At the PBE level, CuSbSe2 [R3m] shows a formation energy of -0.01 eV per atom. In the lab, CuSbSe2 (Pnma) shows a formation enthalpy of -0.255 eV per atom (at 298 K, by electromotive force measurements).

At the PBE level, γ-Ca$_2$O$_4$Si (remark: doubtful: it includes the strain energy of another functional's geometry) shows a formation energy of -3.08 eV per atom. When Ca2O4Si (Pnma) is measured, the formation enthalpy is -2318 kJ/mol (γ Ca-olivine, 298 K).

At the PBEsol level, Ag$_3$Co [Pmmm] shows a formation energy of 0.31 eV per atom.

At the AM05 level, defect chalcopyrite CdIn$_2$Te$_4$ shows a formation energy of -0.33 eV per atom.

At the PET-MAD-S 1.6 (machine-learned potential) level, Mg$_3$Se$_2$SnTe$_2$ [Pmmm] shows a formation energy of -0.93 eV per atom.

At the LDA level, cubic CsPbBr3 [Pm-3m] (remark: doubtful: it includes the strain energy of another functional's geometry) shows a formation energy of -1.48 eV per atom.

According to PBEsol, BiGe$_2$Sb$_3$Te$_8$ [Cm] has a formation energy of -0.03 eV per atom.

According to r2SCAN, zinc-blende SiGe [F-43m] (remark: doubtful: it includes the strain energy of another functional's geometry) has a formation energy of 0.02 eV per atom.

At the PBE level, BCr [Pnma] (remark: doubtful: it includes the strain energy of another functional's geometry) shows a formation energy of -0.49 eV per atom. In the lab, BCr (Cmcm) shows a formation enthalpy of -75.31 kJ/mol (298 K).

At the revTPSS level, SeTeZn$_2$ [Pmmm] (remark: doubtful: it includes the strain energy of another functional's geometry) shows a formation energy of -0.24 eV per atom.

At the PET-OMat-S (machine-learned potential) level, Co$_6$Ge$_6$Y [P6/mmm] shows a formation energy of -0.34 eV per atom.

At the rSCAN level, BBe$_2$F$_2$KO$_3$ [R32] (initial structure: C2) (remark: doubtful: it includes the strain energy of another functional's geometry) shows a formation energy of -3.09 eV per atom.

At the MS2 level, PdSi [P2$_1$3] (remark: doubtful: it includes the strain energy of another functional's geometry) shows a formation energy of -0.27 eV per atom. In experiments on PdSi (Pnma), the formation enthalpy is -54 kJ/mol.

According to PBE, Fe$_3$Se$_3$Tl [P6$_3$/m] (FM spin arrangement) has a formation energy of -0.28 eV per atom.

According to LAK, Na2NiO2 [I4/mmm] (remark: not the ground state; doubtful: it includes the strain energy of another functional's geometry) has a formation energy of -1.47 eV per atom.

According to r2SCAN, Bi$_2$Pt$_3$Se$_2$ [I2$_1$3] (remark: doubtful: it includes the strain energy of another functional's geometry) has a formation energy of -0.34 eV per atom.